First-principles data

## Pb4CGe3 (P3m1, #156)
r2SCAN results
volume: 27.6 Å³/atom

## Y2WN4 (Fddd, #70)
DSH results
calculated smallest direct gap: 2.621 eV

## Sc3GeSe2 (Immm, #71)
HSE06 results
density of states within about 0.2 eV of the Fermi level: 0.254 states/eV per atom
shear modulus (Hill average): 57.66 GPa
Young's modulus (Hill average): 141.2 GPa
Poisson's ratio (Hill average): 0.224
longitudinal speed of sound in a polycrystal: 5.732 km/s
transverse speed of sound in a polycrystal: 3.419 km/s

## VPd2Pt (P4/mmm, #123), -2.4% biaxial strain in the (100) plane
r2SCAN results
density of states within about 0.2 eV of the Fermi level: 0.786 states/eV per atom
mean Fermi velocity: 3.045 10⁵ m/s
spin polarisation near the Fermi level: 71.38 %
largest spin moment on one atom: 1.616 μB
energy relative to the unstrained cell: 16.68 meV/atom
mean in-plane stress, positive in tension: -6.800 GPa

## BaHfV2O8 (P-3m1, #164), +2% biaxial strain in the (10-10) plane, other dimensions held
TPSSh results
calculated smallest direct gap: 4.075 eV

## GaAlBP3 (P3m1, #156), +0.75% biaxial strain in the (0001) plane
AM05 results
energy relative to the unstrained cell: 1.180 meV/atom
mean in-plane stress, positive in tension: 1.479 GPa

## Ag2Au (Immm, #71)
PBEsol results
density of states within about 0.2 eV of the Fermi level: 0.264 states/eV per atom
mean Fermi velocity: 11.53 10⁵ m/s
Drude plasma energy (mean over directions): 8.153 eV
resistivity times mean free path, ρλ (mean over directions): 9.816 10⁻¹⁶ Ω m²

## ZnLaPt2Al2 (P-3m1, #164)
PBEsol results
formation energy: -0.88 eV/atom

## Mn2CoGa (F-43m, #216), +1.2% biaxial strain in the (001) plane
HSE06 results
volume: 14.3 Å³/atom

## RbAuS (Cmcm, #63)
r2SCAN results
volume: 30.3 Å³/atom
measured: volume = 29.63 Å³/atom (diffraction)

## Al5P3BiSb (R3m)
SOGGA results
density of states within about 0.2 eV of the Fermi level: 0.099 states/eV per atom

## Pt (Fm-3m), -0.5% biaxial strain in the (110) plane
EAM (force field) results
energy relative to the unstrained cell: 0.726 meV/atom
mean in-plane stress, positive in tension: -1.590 GPa

## L12 TiAl3 (Pm-3m)
MS-B86bl results
calculated band gap: 0.00 eV
measured: TiAl3 (phase not stated): band gap = 0 eV (metallic, no gap)

## CsRb4ICl4 (Imm2)
HSE06 results
highest zone-centre vibration of the computed cell: 141.6 cm⁻¹
energy of mixing from CsRb4I5 and CsRb4Cl5 in the Immm structure: 15.42 meV/atom

## AlIn2As3 (P6_322, #182)
rSCAN results
formation energy: -0.11 eV/atom

## Au4CuSi (Cmmm, #65)
r2SCAN results
density: 15.32 g/cm³
mean distance to the nearest neighbour: 2.659 Å
lattice constant a: 4.183 Å
lattice constant b: 10.86 Å
lattice constant c: 4.195 Å
mean distance from the Si site to its 12 nearest neighbours: 2.764 Å

## GaAl2B2N5 (R3m)
PBEsol results
mean electron effective mass: 0.41 m_e

## Ca2MgN2 (C2/m, #12), +1% biaxial strain in the (001) plane
r²SCAN+D3(BJ)-ATM results
volume: 17.3 Å³/atom

## Ba2HFCl2 (P-4m2, #115), on the lattice of Sr2HFCl2
PBEsol results
static dielectric constant: 6.8

## Zr2WV3 (R-3m, #166)
PET-OMat-S (machine-learned potential) results
volume: 17.1 Å³/atom

## ordered PbCdS1.5Se0.5 (R-3m, #166), +2.4% shear strain between [1-100] and [0001]
PET-MAD-S 1.6 (machine-learned potential) results
lowest optical phonon at the zone centre (negative if imaginary): 41.74 cm⁻¹

## MnIrGa (I4mm, #107), on the lattice of MnCoGa
r2SCAN results
net magnetic moment: 1.45 μB/atom

## PbHgS2 (Pmc21)
r2SCAN results
volume: 29.9 Å³/atom

## ZrRhSb (F-43m)
PBEsol+DMFT results
largest lasting moment of a d shell in the paramagnet: 0.000 μB
largest instantaneous moment of a d shell: 1.171 μB

## dimanganese phosphide (Mn2P) (I4/mcm, #140)
WC results
calculated band gap: 0.00 eV
measured: Mn2P (P-62m): band gap = 0 eV (a metal, no gap)

## B2NP (R3m, #160)
LDA results
remark: doubtful: it includes the strain energy of another functional's geometry
formation energy: -0.51 eV/atom

## ordered Ga0.4In0.6N (R3m, #160)
r2SCAN results
volume: 13.9 Å³/atom

## In2Al4P3As3 (P3m1), +2% biaxial strain in the (0001) plane
PBE0 results
calculated smallest direct gap: 2.366 eV

## Li4Be4AsP3 (Imm2)
PET-MAD-S 1.6 (machine-learned potential) results
volume: 14.5 Å³/atom

## barium indate (Ba2In2O5) (P2_1/c, #14), on the lattice of Ba2Bi2O5
MACE-MPA-0+D3(BJ) (machine-learned potential) results
remark: without LO-TO splitting
highest zone-center phonon frequency: 587 cm-1

## AuPt3 (Pmmm, #47)
rMS-RPBEl results
remark: doubtful: it includes the strain energy of another functional's geometry
formation energy: 0.07 eV/atom

## Lu2C3N6 (R-3c, #167), +0.8% uniaxial strain along [1-100]
LDA results
calculated band gap: 3.86 eV